First-principles data

Pb4CdSTe4 (space group R-3m), -1.6% biaxial strain in the (0001) plane
functional: hybrid DFT (HSE06)
remark: without LO-TO splitting
highest phonon wavenumber at q = 0 (without LO–TO splitting): 196 cm-1

CaCuO2 (space group P4/mmm), -2% uniaxial strain along [100]
functional: DFT (PBEsol)
remark: without LO-TO splitting
highest phonon wavenumber at q = 0 (without LO–TO splitting): 671 cm-1
lab value: CaCuO2 (infinite-layer, P4/mmm): highest zone-centre phonon 573 cm⁻¹ (film, 300 K, infrared reflectivity)

rhombohedral Mo₃PdSe₈ (space group R3̄)
functional: DFT (r2SCAN)
remark: without LO-TO splitting
highest phonon wavenumber at q = 0 (without LO–TO splitting): 217 cm-1

NiSn (space group P213)
functional: BEEF-vdW
remark: without LO-TO splitting
highest phonon wavenumber at q = 0 (without LO–TO splitting): 178 cm-1

trigonal CdTiWO₆ (space group P312)
functional: PET-OMAD-S+D3(BJ) (machine-learned potential)
remark: without LO-TO splitting
highest phonon wavenumber at q = 0 (without LO–TO splitting): 785 cm-1

monoclinic SnPdTe₃S (space group Cm)
functional: r²SCAN+D3(BJ)
remark: doubtful; without LO-TO splitting
highest phonon wavenumber at q = 0 (without LO–TO splitting): 226 cm-1

WHf2S2Se4 (space group C2)
functional: rVV10
remark: without LO-TO splitting
highest phonon wavenumber at q = 0 (without LO–TO splitting): 305 cm-1

Hf2PtH2 (space group I4/mmm)
functional: DFT (PBEsol)
remark: without LO-TO splitting
highest phonon wavenumber at q = 0 (without LO–TO splitting): 1177 cm-1

hexagonal Mn₃Ge, under biaxial strain of +1.2% in the (112̄0) plane
functional: DFT (PBEsol)
remark: without LO-TO splitting
highest phonon wavenumber at q = 0 (without LO–TO splitting): 311 cm-1

Cu4Hg2SiGeS8 (space group Pm), -0.5% uniaxial strain along [100]
functional: CHGNet 0.3.0 (machine-learned potential)
remark: without LO-TO splitting
highest phonon wavenumber at q = 0 (without LO–TO splitting): 359 cm-1

Mg2GeSiSb4 (space group I-4)
functional: r²SCAN+D3(BJ)-ATM
remark: without LO-TO splitting
highest phonon wavenumber at q = 0 (without LO–TO splitting): 336 cm-1

rhombohedral ordered Si₀.₅Ge₀.₁₂₅Sn₀.₃₇₅ (space group R3m), under biaxial strain of +1% in the (0001) plane
functional: DFT (PBEsol)
remark: without LO-TO splitting
highest phonon wavenumber at q = 0 (without LO–TO splitting): 442 cm-1